Simulation summary

ZrMoWO8 (#8) by MGGAC => electron band mass 0.93 m₀
Pd2NiGe4 (R-3m) by SevenNet-l3i5 (machine-learned potential) (remark: without LO-TO splitting) => highest Γ-point phonon frequency 254 1/cm
paratellurite (TeO2), uniaxial strain ε = -2% along [001] by TM => atomic volume 14.2 A^3/atom [measured: unstrained TeO2 (P41212): volume = 14.70 Å³/atom (diffraction)]
Ti2MnAu9 (P4/mmm) by optB86b-vdW => N(E) within ~0.4 eV of EF 1.079 states/eV per atom, DOS spin polarization near EF 10.63 %, largest single-site spin moment (m_max) 4.065 Bohr magnetons
CsBaI3 (#63) by DFT-HSE06 => formation energy from the elements -1.97 eV atom⁻¹
PbH2S2 (#164) by HSE06+BSE => Eb^exc of the direct-exciton ground state 0.319 eV, BSE refractive index at 589 nm 2.860
V5Ge3 (P63/mcm), +3% biaxial strain in the (0001) plane, other dimensions held by DFT-PBEsol => calculated Eg 0.00 eV [measured: unstrained V5Ge3 (I4/mcm): band gap = 0 eV (metallic, no gap)]
BaCaBiBr (#166), uniaxial strain ε = -1.5% along [1-100] by DFT-r2SCAN (remark: doubtful) => electron band mass 0.68 m₀
ZrAlGe (#63) by DFT-PBEsol => formation energy from the elements -0.60 eV atom⁻¹
Zr4PdPt3Ge4 (#6) by DFT-r2SCAN => reflectance R at λ = 589 nm 51.13 %, n at 589 nm 3.749, extinction coefficient κ (λ = 589 nm) 2.852, n at 193 nm 1.959, extinction coefficient κ (λ = 193 nm) 2.157
KLaSn2O6 (#123), uniaxial strain ε = +2.4% along [100] by HSE06@PBE => calculated direct band gap 3.588 eV
CsTcF6 (R-3m) by PET-MAD-S 1.6 (machine-learned potential) => formation energy from the elements -2.49 eV atom⁻¹
La2ZnSi (P4/mmm) by DFT-PBEsol (remark: without LO-TO splitting) => highest Γ-point phonon frequency 211 1/cm
Ga2Hf2O7 (C2/m) by G0W0+BSE => BSE refractive index at 589 nm 1.994
LaAsSb (P4/nmm) by HSE12s+SOC => calculated Eg 0.00 eV
NbMn2Ga (#225), ferromagnetic (001) sheets with alternating magnetization by HSE12 => net magnetization 0.45 Bohr magnetons per atom
Na3Ba3P2Bi (#189), external pressure of 3 GPa by DFT-HSE06 => calculated Eg 1.33 eV
La5AgS8 (#82) by DFT-PBEsol => cell parameter a 8.539 Å, cell length c 8.658 Å, mass density 5.571 g/cm^3, mean nearest-neighbour distance 2.847 Å
ScCr2AlO6 (R3) by LDA+U => atomic volume 9.6 A^3/atom
U3ReO12 (#229), +2.25% (110) biaxial strain by DFT-PBEsol => mass density 6.675 g/cm^3, mean nearest-neighbour distance 1.969 Å, shortest Re–neighbor distance in the first coordination shell 1.845 Å, out-of-plane strain normal to (110) -2.275 %
CsK2AsO4 (#121) by DFT-PBEsol => formation energy from the elements -1.71 eV atom⁻¹
NpCuSbO (#129) by MACE-MPA-0 (machine-learned potential) (remark: without LO-TO splitting) => highest Γ-point phonon frequency 382 1/cm
SbAs5S3Se6 (#8), uniaxial strain ε = -3% along [100] by rev-vdW-DF2 (remark: doubtful: the gap is so narrow that the bands may be inverted) => electron band mass 0.13 m₀
Ru2Ni (#12) by DFT-PBEsol => N(E) within ~0.2 eV of EF 1.312 states/eV per atom